When Tl$_2$PdSe$_2$ [Cmcm] is calculated with r²SCAN+rVV10, the average volume per atom is 26.5 Å³/atom.

We ran optB86b-vdW on Ca3Cu2O4Cl2 [I4/mmm] and found that its average volume per atom is 14.2 Å³/atom.

When SrCuSeF [P4/nmm] is calculated with HSE06, the average volume per atom is 18.4 Å³/atom. Experimentally, SrCuSeF (P4/nmm) has a volume of 18.25 Å³/atom (diffraction).

We ran r²SCAN on RbHgS [I4/mmm] and found that its average volume per atom is 41.8 Å³/atom.

When Cs2NaAsI6 [Fm-3m] is calculated with r²SCAN+rVV10, the average volume per atom is 41.6 Å³/atom.

When CsY$_4$Se$_5$ [R-3m] (NSP calculation) is calculated with r²SCAN+rVV10, the average volume per atom is 26.7 Å³/atom.

We ran r²SCAN on Pb$_3$MgZnTe$_5$ [R3m] and found that its average volume per atom is 34.2 Å³/atom.

We ran r²SCAN+rVV10 on ferrielectric CIPS and found that its average volume per atom is 21.1 Å³/atom.

We ran r²SCAN+rVV10 on LaRu$_2$Al$_2$B [P4/mmm] and found that its average volume per atom is 16.7 Å³/atom. When it is measured, the volume is 16.73 Å³/atom (295 K, diffraction).

When Zn2VN3 [Cmc21] is calculated with r²SCAN, the average volume per atom is 11.5 Å³/atom.

We ran r²SCAN+rVV10 on Mg$_2$PdIn$_2$ [I4/mmm] and found that its average volume per atom is 20.1 Å³/atom.

When AgCd(NO2)3 [R3] is calculated with r²SCAN, the average volume per atom is 13.4 Å³/atom.

When defect stannite ZnIn2Se4 [I-42m] is calculated with r²SCAN+rVV10, the average volume per atom is 26.9 Å³/atom. In experiments on ZnIn2Se4 (I-4), the volume is 26.60 Å³/atom (diffraction).

When ordered CuAs$_{1.5}$P$_{0.5}$ [P-1] is calculated with r²SCAN, the average volume per atom is 18.5 Å³/atom.

We ran PBEsol on ThPtBi [F-43m] and found that its average volume per atom is 26.8 Å³/atom.

When AlSnSbO$_6$ [P312] is calculated with r²SCAN, the average volume per atom is 10.7 Å³/atom.

We ran r²SCAN on Cd(BH4)2 [P-4n2] and found that its average volume per atom is 9.2 Å³/atom.

When LuCoGa$_5$ [P4/mmm] is calculated with r²SCAN, the average volume per atom is 16.4 Å³/atom.

When IrGaGe [Cm] is calculated with r²SCAN, the average volume per atom is 16.5 Å³/atom.

We ran r²SCAN on SrCd$_2$ [P6$_3$/mmc] and found that its average volume per atom is 27.4 Å³/atom. In experiments on SrCd2 (Imma), the volume is 28.46 Å³/atom (diffraction).

We ran r²SCAN on BaMg$_2$CoH$_8$ [Pmmm] and found that its average volume per atom is 10.8 Å³/atom.

When Pd4HgIn3 [P4/mmm] is calculated with PBEsol, the average volume per atom is 17.1 Å³/atom.

We ran rev-vdW-DF2 on TlGeF$_3$ [Cm] and found that its average volume per atom is 20.0 Å³/atom.

We ran r²SCAN on YbGa$_3$ [I4/mmm] and found that its average volume per atom is 19.3 Å³/atom.